Calculated properties

Co3RuS8 (R-3, rhombohedral) by PBEsol+DMFT at 600 K with a fixed double counting, paramagnetic => DMFT gap in the paramagnetic phase 0.0 eV, DFT+DMFT mass enhancement factor 2.8, DMFT Sommerfeld coefficient Cel/T per formula unit 66.3 mJ/(mol K²), largest instantaneous local magnetic moment along one axis from DMFT 1.54 μB, largest dynamically screened local magnetic moment along a single axis in the paramagnetic phase (DMFT) 0.9 μB
SrTiGeO5 (C2/c) by HSE06 hybrid DFT => calculated bandgap energy 4.4 eV
RbCu3O2 (C2/c) by r2SCAN meta-GGA => volume per atom 20 Å3/atom
Ta2Ni2BP (P21/m, monoclinic) by DFT (PBE) => magnetization M 0.0 μ_B/atom
MgCo2Ni2Ga3 (P4/mmm, tetragonal) by r2SCAN meta-GGA => crystal density 7.93 g cm⁻³, cohesive energy per atom 3.85 eV atom⁻¹, DOS at the Fermi level 0.47 per eV per atom
Tl2HgSnTe4 (I-42m) by r2SCAN meta-GGA => volume per atom 34 Å3/atom; vs lab value: volume 31.54 Å³/atom (175 K, diffraction)
Na3Cr2O4F (R3m, rhombohedral) by DFT (PBE) => volume per atom 11 Å3/atom
CaLu2ZrN4 (Fmm2, orthorhombic) by r2SCAN meta-GGA => magnetization M 0.0 μ_B/atom
Tc6N (P-31m, trigonal) by r2SCAN meta-GGA => volume per atom 13 Å3/atom
MgSn(CO3)2 (R-3) by r2SCAN meta-GGA => heat of formation -1.8 eV atom⁻¹
Li2BaSn (Pmmn) by DFT (PBE) => heat of formation -0.5 eV atom⁻¹
Na6AgCl8 (I4/mmm, tetragonal) by r2SCAN meta-GGA => volume per atom 23 Å3/atom
Ca2BN2 (C2/m) by r2SCAN meta-GGA => crystal density 2.69 g cm⁻³, E_compound − E_competing phases 37 meV per atom, cohesive energy per atom 5.18 eV atom⁻¹
EuIrAl2 (Cmcm, orthorhombic) by the Hubbard-I limit (on PBEsol, with multiplets scaled to measurement) => valency of the f-element ion within the Hubbard-I approximation 2
dicobalt boride (P6222, hexagonal) by r2SCAN meta-GGA => heat of formation -0.2 eV atom⁻¹
SbAsP2Se6 (P1, triclinic) by r2SCAN+rVV10 => calculated band gap of the free-standing monolayer 2.02 eV
Tl2Ni2BrCl5 (P4/mmm, tetragonal) by r2SCAN+rVV10 => magnetization M 0.0 μ_B/atom
K2Mn5O10 (C2/m, monoclinic) by r2SCAN meta-GGA => site magnetic moment (max.) 3.16 μB, Js 0.00 T, magnetic energy difference ΔE = E_other − EFM (lowest-energy other order) -21 meV per magnetic atom
LiCdWF8 (I-4, tetragonal) by r2SCAN+U => heat of formation -2.8 eV atom⁻¹
cesium nickel trichloride (P63/mmc, hexagonal) by r2SCAN+rVV10 => heat of formation -1.7 eV atom⁻¹
Sr(OH)2·H2O (Pm, monoclinic) by HSE06 hybrid DFT => calculated bandgap energy 6.5 eV
SbAsO3 (P21/c, monoclinic) by r2SCAN meta-GGA => volume per atom 17 Å3/atom; vs lab value: volume 16.22 Å³/atom (diffraction)
Ho3W2B10 (P6/mmm, hexagonal) by DFT (PBE) (remark: 4f moments left out) => magnetization M 0.0 μ_B/atom
BaGa2Se4 (I-4, tetragonal) by r2SCAN+rVV10 => heat of formation -1.2 eV atom⁻¹
SrMo6Se2S6 (R-3) by r2SCAN meta-GGA (remark: the magnetic order is undecided) => magnetization M 0.1 μ_B/atom
Sc2(SO4)3 (R32) by DFT (PBE) => crystal density 2.40 g cm⁻³, E_compound − E_competing phases 42 meV per atom, cohesive energy per atom 5.25 eV atom⁻¹; vs lab value: Sc2(SO4)3 (R-3): density 2.58 g/cm³ (293 K)
Mn2Cu3ZnAl2 (P-4m2) by r2SCAN meta-GGA => crystal density 6.61 g cm⁻³, E_compound − E_competing phases 30 meV per atom, cohesive energy per atom 3.55 eV atom⁻¹, DOS at the Fermi level 0.25 per eV per atom
Ni3Bi2S2 (R-3m, rhombohedral) by r2SCAN meta-GGA => crystal density 7.00 g cm⁻³, E_compound − E_competing phases 238 meV per atom, cohesive energy per atom 3.57 eV atom⁻¹, DOS at the Fermi level 0.44 per eV per atom; vs lab value: Ni3Bi2S2 (parkerite, Pmc21): density 8.4 g/cm³
titanium(III) chloride (C2/m, monoclinic) by r2SCAN+rVV10 => crystal density 2.47 g cm⁻³, E_compound − E_competing phases 113 meV per atom, cohesive energy per atom 4.08 eV atom⁻¹; vs lab value: TiCl3 (hexagonal): density 2.64 g/cm³ (298 K); TiCl3 (phase not stated): cohesive energy 3.93 eV per atom (heats of formation)
BaCo3O6 (P63/m) by HSE06 hybrid DFT => Heyd–Scuseria–Ernzerhof (HSE06) energy gap Eg 2.70 eV
MnCo4Cd (F-43m, cubic) by r2SCAN meta-GGA => site magnetic moment (max.) 3.84 μB, Js 1.65 T, magnitude of the spin polarization at the Fermi level 56 %, magnetic energy difference ΔE = E_other − EFM (lowest-energy other order) 140.1 meV per magnetic atom
Bi2Al5Se8Br5 (P3m1, trigonal) by r2SCAN+D4 => crystal density 4.63 g cm⁻³, E_compound − E_competing phases 31 meV per atom